Simulation summary

KRbNaBiF₆ (F4̄3m) / HSE06 / calculated electronic band gap: 6.28 eV
AlIn3P4 (P-43m), -2% uniaxial strain along [111] / PBE0 / calculated electronic band gap: 2.66 eV; vs experiment: AlIn3P4 (alloy, P63mc): band gap = 2.05 eV (nanostructure, 300 K, cathodoluminescence)
PNSe (I2₁2₁2₁) / DD-r2SCANH / calculated electronic band gap: 3.32 eV
InNbO₄ (Cmcm) / HISS / calculated electronic band gap: 5.76 eV
SrCu2SiTe4 (I222) / optB88-vdW / calculated electronic band gap: 0.00 eV
HfSn₃S₃Se₅ (P3m1) / LDA / calculated electronic band gap: 0.37 eV
LaAuZn₂Ge (Imm2) / rSCAN / calculated electronic band gap: 0.00 eV
Ba₂InGa₃ (Cm) / HSEsol / calculated electronic band gap: 0.00 eV
RbCo2P2 (I4/mmm), on the lattice of CsCo2P2 / HSE06 / calculated electronic band gap: 0.00 eV
Mg2Zn5S5Te2 (R3m) / r2SCANh+SOC / calculated electronic band gap: 1.03 eV
YRuIr (Imma) / OFR2 / calculated electronic band gap: 0.00 eV
In₃BP₃As (Amm2) / r2SCANh / calculated electronic band gap: 0.82 eV